First-principles data

Q: What does PW91 give for monoclinic ordered Ga0.5Al1.5O3 (Cm) (uniaxial strain ε = +1.6% along [001])?
A: The electron band mass is 0.34 mₑ.

Q: What does PW91 give for orthorhombic Nb3Mo3RhAl (Pmm2)?
A: The density of states within about 0.2 eV of the Fermi energy is 1.182 states/eV per atom.

Q: What does DFT (PBE) give for Zr2VRu3Si3 (Amm2) (+2.4% biaxial strain in the (001) plane)?
A: The maximum distance from Ru to its first-shell neighbors is 3.080 Å and the strain perpendicular to the (001) plane is -1.818 %.

Q: What does DFT (PBEsol) give for monoclinic Pt3PdGeSi3 (Pm)?
A: The V/N is 15 Å^3/atom.

Task: estimate the DFT (PBEsol) result for orthorhombic CuCo2O2S2 (Imma) (uniaxial strain ε = +1% along [001]).
Answer: maximum distance from Cu to its first-shell neighbors 2.241 Å and mean transverse normal strain -0.409 %

Task: estimate the DFT (PBE) result for L12-ordered Au3Cu.
Answer: unit-cell parameter a 4.045 Å, D_calc 16.42 g/cm^3, mean distance to the closest neighbouring atom 2.860 Å, shortest Cu–neighbor distance in the first coordination shell 2.860 Å and maximum distance from Cu to its first-shell neighbors 2.860 Å
As measured, it has a = 4.088 Å (diffraction).

Q: What does DFT (PBE) give for hexagonal VCuO2 (P63/mmc) (under 3 GPa) (remark: doubtful)?
A: The highest spin magnetic moment among all atomic sites is 1.746 Bohr magnetons.

Q: What does DFT (PBE) give for orthorhombic YScIn2N4 (Pmm2)?
A: The static relative permittivity is 66.

Q: What does DFT (PBE) give for tetragonal FeNi2 (I4/mmm)?
A: The ΔEf is -0.1 eV per atom.

Task: estimate the DFT (PBEsol) result for cubic Co3N4 (Fd-3m).
Answer: density of states within about 0.4 eV of the Fermi energy 0.748 states/eV per atom

Q: What does TPSS give for trigonal NbMoN2 (P-3m1) (+3% (0001) biaxial strain)?
A: The density of states within about 0.2 eV of the Fermi energy is 0.480 states/eV per atom.

Q: What does DFT (PBE) give for tetragonal LuSiGeNbO8 (I-4m2) (remark: without LO-TO splitting)?
A: The highest phonon wavenumber at q = 0 (without LO–TO splitting) is 1001 1/cm.